Simulation summary

[PBEsol] InGaN2 in P3m1, -0.75% uniaxial strain along [1-100] (remark: doubtful: the gap is so narrow that the bands may be inverted): hole effective mass (harmonic mean over directions) = 0.143 mₑ
[PBEsol] AlCoTi4N2 in P-6m2, under 3 GPa: DOS within ~0.2 eV of E_F = 0.710 states/eV per atom
[vdW-DF-cx] Ga2AlN3 in Cc: hole effective mass (harmonic mean over directions) = 0.466 mₑ
[PBE+D3(BJ)] NbCl2Br2 in Cm, under 6 GPa: computed smallest valence-to-conduction band gap at the same k-point = 0.767 eV
[LDA] A7 Sb (remark: doubtful: it includes the strain energy of another functional's geometry): relative total energy (Pm-3m phase taken as zero) = -30.98 meV per atom
[PBE] PdCo4 in Cmcm, uniaxially strained by +3% along [100]: distance from Co to its farthest first-shell neighbor = 3.120 Å, average Poisson strain = -0.983 %
[LDA] BiSbSe3, isolated sheet, biaxial in-plane strain ε = +2.4%: total energy per atom referenced to zero strain = 9.257 meV per atom, average in-plane stress σ_2D (+ tensile, − compressive) = 2.070 N/m
[PBE+D3] SnCN2H5Cl3 in Amm2: computed E_gap = 1.61 eV
[PET-OMat-S (machine-learned potential)] zinc-blende InSb in F-43m, +3% biaxial strain in the (001) plane: lowest zone-centre optic mode frequency (negative when imaginary) = 154.5 cm-1
[PBEsol] InAlO3 in P63/mmc, constrained to the ScInO3 lattice (remark: without LO-TO splitting): maximum zone-center phonon frequency (no LO-TO splitting) = 591 cm-1
[PBE] MgSeO4 in Cmcm: distance from Mg to its farthest first-shell neighbor = 2.182 Å
[PBEsol] CaCu2ZrS4 in Pc: shortest Zr nearest-neighbour distance = 2.563 Å, distance from Zr to its farthest first-shell neighbor = 2.827 Å
[r²SCAN] MgH2SeO5 in C2/c, constrained to the MgH2SO5 lattice: lowest zone-centre optic mode frequency (negative when imaginary) = 42.76 cm-1
[PBEsol] MgGeZnO3 in P3m1: computed smallest valence-to-conduction band gap at the same k-point = 1.088 eV
[rev-vdW-DF2] TiPt4Te6Se4 in P3m1, +2.4% biaxial strain in the (0001) plane, other dimensions held: mean nearest-neighbour distance = 2.683 Å, shortest Te nearest-neighbour distance = 2.676 Å, distance from Te to its farthest first-shell neighbor = 2.827 Å
[PBEsol+D3(BJ)-ATM] otavite (CdCO3), (10-10) plane strained biaxially by -3.6%: atomic volume = 10.9 Å³ per atom [experiment: unstrained CdCO3 (R-3c): volume = 11.39 Å³/atom (diffraction)]
[r2SCAN+D3(BJ)] Ga3ScO6 in R32: energy relative to the ordered R3 structure = 9.767 meV per atom
[PBEsol] BiLiPd2 in Pm-3m (remark: doubtful): energy relative to the ordered Fm-3m structure = 87.19 meV per atom
[PBE] ordered TiGa0.25Al0.75 in Pmmm (remark: without LO-TO splitting): maximum zone-center phonon frequency (no LO-TO splitting) = 327 cm-1
[PBE+D3(BJ)] VCl2 in C2/m, (001) plane strained biaxially by +1.5%: distance from V to its farthest first-shell neighbor = 2.470 Å, lattice strain perpendicular to the (001) planes = -1.207 %
[PBEsol] rhombohedral GeTe: elastic tensor component C33 = 55.92 GPa, elastic tensor component C44 = 41.05 GPa, Hill-averaged Poisson ratio = 0.197, polycrystalline P-wave velocity = 3.721 km s⁻¹, transverse sound velocity v_t of the polycrystalline aggregate = 2.287 km s⁻¹, θ_D from elastic constants = 253.1 K [experiment: Poisson's ratio = 0.25 (rhombohedral, ceramic, 300 K, derived from ultrasonic sound velocities), longitudinal speed of sound = 3.3 km/s (polycrystal, resonant ultrasound spectroscopy), transverse speed of sound = 1.8 km/s (polycrystal, resonant ultrasound spectroscopy), Debye temperature = 166 K (calorimetric, from liquid-helium-range heat capacity)]
[HSE06] WCrO6 in Pm: computed E_gap = 3.16 eV
[PBEsol] Ruddlesden-Popper ZrSr2O4, under 12 GPa (remark: doubtful): hole effective mass (harmonic mean over directions) = 1.261 mₑ
[PBEsol] L10 FeNi in P4/mmm, under 10 GPa: DOS within ~0.2 eV of E_F = 0.612 states/eV per atom, ⟨v_F⟩ = 4.797 10⁵ m/s, spin polarization near the Fermi level = -39.53 %, maximum spin magnetic moment on a single atom = 2.598 μB [experiment: FeNi (alloy, Fm-3m) at ambient pressure: ordered moment = 2.6 μB (for Fe, neutron diffuse scattering)]
[PET-OMat-S+D3(BJ) (machine-learned potential)] Cu4CdMnSi2Se8 in Pm: arithmetic mean of the Voigt and Reuss shear moduli = 23.38 GPa, modulus of elasticity (Hill average) = 62.94 GPa
[vdW-DF] Hf7CN6 in R-3m, (0001) plane strained biaxially by +2%: computed E_gap = 0.00 eV
[rSCAN] rhombohedral GeSe (remark: doubtful: it relaxed to a cell whose proportions differ from the given one's by over 8%): lowest zone-centre optic mode frequency (negative when imaginary) = 123.1 cm-1
[PBE] La2YSc3O9 in P-3m1: atomic volume = 13.6 Å³ per atom
[PBEsol] PbSbAsO6 in P-31c, -2.4% biaxial strain in the (0001) plane (remark: doubtful): total energy per atom referenced to zero strain = 15.46 meV per atom
[PBEsol] L12 FeNi3 in Pm-3m: DOS within ~0.2 eV of E_F = 0.748 states/eV per atom, spin polarization near the Fermi level = -58.92 %, maximum spin magnetic moment on a single atom = 2.844 μB, direction-averaged Drude plasma frequency = 5.933 eV, bulk resistivity × MFP, directional mean = 8.337 10⁻¹⁶ Ω m² [experiment: ordered moment = 2.99 μB (Cu3Au type, for Fe, ordered state)]
[EAM (force field)] Co3Fe in Cmmm: atomic volume = 11.2 Å³ per atom
[MACE-MPA-0 (machine-learned potential)] NbTa2CN2 in Pm, uniaxially strained by +0.75% along [010]: total energy per atom referenced to zero strain = 0.835 meV per atom, σ_uniaxial (tensile > 0) = 3.135 GPa